Simulation summary

[PBEsol] rutile germanium dioxide in P42/mnm: hole mass (harmonic mean over directions) = 1.275 m_e
[rigid-ion Morse (force field)] delafossite copper aluminum oxide in R-3m: elastic constant C11 = 288.9 GPa, elastic constant C12 = 107.0 GPa, elastic constant C13 = 52.40 GPa, elastic constant C33 = 779.6 GPa, elastic constant C44 = -28.66 GPa
[PBE] monoclinic MoCrC2Te2 in P2/m: density of states within about 0.2 eV of the Fermi level = 0.444 states/eV per atom
[PBEsol] cubic BAs in F-43m, at 4 GPa: volume = 13.2 Å³ per atom [measured: BAs (F-43m) at ambient pressure: volume = 13.63 Å³/atom (diffraction)]